Simulation summary

Within DFT (PBEsol), rock-salt ScP (Fm-3m) is found to have a V/N of 18.1 Å^3/atom. Experimentally, it has a volume of 18.74 Å³/atom (diffraction).
Within PET-OMat-S (machine-learned potential), Sc2InAlN4 (Cm) is found to have a V/N of 11.2 Å^3/atom.
MoW3Se8 (P-6m2) was studied in DFT-LDA, where its V/N equals 21.8 Å^3/atom.
Within r2SCAN meta-GGA, the tantalum nickel silicide TaNiSi (F-43m) (under an applied pressure of 15 GPa) is found to have a V/N of 13.9 Å^3/atom.
Within HSE06 hybrid DFT, the magnesium mercury zinc selenide MgHgZn<sub>2</sub>Se<sub>4</sub> (P-4m2) ((001) biaxial strain, ε = -4.5%) is found to have a V/N of 24.5 Å^3/atom.
Within MACE-MPA-0 (machine-learned potential), Cd<sub>2</sub>SeTe (P-4m2) is found to have a V/N of 33.3 Å^3/atom.
the Pt-In compound Pt<sub>5</sub>In (P-62m) was studied in r2SCAN meta-GGA, where its V/N equals 16.0 Å^3/atom.
Sr2Sc2Si2O (I4/mmm) was studied in r2SCAN-L, where its V/N equals 22.2 Å^3/atom.
Within BEEF-vdW, the W-Mo-Rh compound W<sub>3</sub>MoRh<sub>2</sub> (Fmm2) is found to have a V/N of 16.0 Å^3/atom.
the copper telluride Cu<sub>3</sub>Te<sub>2</sub> (P4mm) was studied in r2SCAN meta-GGA, where its V/N equals 19.6 Å^3/atom.
SrRu2O6 (P-31m) (-3% biaxial strain in the (0001) plane) was studied in r2SCAN meta-GGA, where its V/N equals 13.4 Å^3/atom.
Within r2SCAN meta-GGA, Be<sub>2</sub>ZnSSe<sub>2</sub> (Cmc2<sub>1</sub>) is found to have a V/N of 17.9 Å^3/atom.
Within HSE06 hybrid DFT, the Lu-Ir-Ni compound Lu<sub>2</sub>IrNi<sub>3</sub> (R-3m) is found to have a V/N of 15.2 Å^3/atom.
Cu2CdSiS2Te2 (C2) (+1% uniaxial strain along [001]) was studied in DFT (PBEsol), where its V/N equals 22.7 Å^3/atom.
Within r2SCAN meta-GGA, zinc-blende ZnS (F-43m) (-1% biaxial strain in the (110) plane) is found to have a V/N of 19.3 Å^3/atom. When unstrained ZnS (F-43m) is measured, the volume is 19.09 Å³/atom (diffraction).
the Ca-Y-Cu-Ga compound CaYCu<sub>2</sub>Ga<sub>4</sub> (Amm2) was studied in DFT (PBEsol), where its V/N equals 17.3 Å^3/atom.